First-principles data

| crystal | space group | system | expt. | functional | remark | result |
|---|---|---|---|---|---|---|
| GaInN2 | P3m1 | - | In0.5Ga0.5N (alloy, wurtzite, P63mc): band gap 1.75 eV (film, 295 K, optical absorption) | AM05 | - | calculated maximum gap around the Fermi energy 0.368 eV; calculated HOMO-LUMO gap 0.368 eV |
| dolomite-type Mg₀.₅Cd₀.₅CO₃ | - | Al on the C site, 1-in-8 replacement | - | HSE06@PBE | - | calculated maximum gap around the Fermi energy 3.983 eV; calculated HOMO-LUMO gap 0.791 eV; total magnetization of the cell 1 μ_B; largest single-site spin moment (m_max) 0.144 μ_B |
| GeSi₂N₄ | No. 11 | - | - | PBE0@PBE | - | calculated maximum gap around the Fermi energy 5.995 eV; calculated HOMO-LUMO gap 5.995 eV |
| MgInAlO₄ | No. 160 | neutral antisite Al on the In sublattice, supercell size: 28 atoms | - | HSE06@PBE | - | calculated maximum gap around the Fermi energy 4.083 eV; calculated HOMO-LUMO gap 4.083 eV |
| CdScInO₄ | No. 160 | neutral In-site vacancy, supercell size: 28 atoms | - | HSE | - | calculated maximum gap around the Fermi energy 1.323 eV; calculated HOMO-LUMO gap 0.000 eV; total magnetization of the cell 3 μ_B; largest single-site spin moment (m_max) 0.608 μ_B |
| ordered AlP₀.₂As₀.₈ | No. 160 | - | - | HSE06@PBE | - | calculated maximum gap around the Fermi energy 2.053 eV; calculated HOMO-LUMO gap 2.053 eV |
| ordered Hf₀.₅Zr₀.₅S₁.₅Se₀.₅ | No. 156 | neutral S-site vacancy (site 1 of 3), supercell size: 24 atoms | - | r²SCAN+D3(BJ) | doubtful: the moment doesn't fit the electron count, so bands are partly filled on this k-mesh | calculated maximum gap around the Fermi energy 0.244 eV; calculated HOMO-LUMO gap 0.000 eV |
| ScBi₂AlO₆ | No. 146 | neutral antisite Sc on the Bi sublattice (site 2 of 2), supercell size: 30 atoms | - | LAK | - | calculated maximum gap around the Fermi energy 3.614 eV; calculated HOMO-LUMO gap 3.614 eV |